According to PBEsol, C54 titanium disilicide (Fddd) has a volume of 13.8 Å³/atom. In experiments on it, the volume is 14.14 Å³/atom (diffraction).
At the PBEsol level, MgScGaO4 (R3m) (-1.6% (0001) biaxial strain) shows a volume of 11.1 Å³/atom.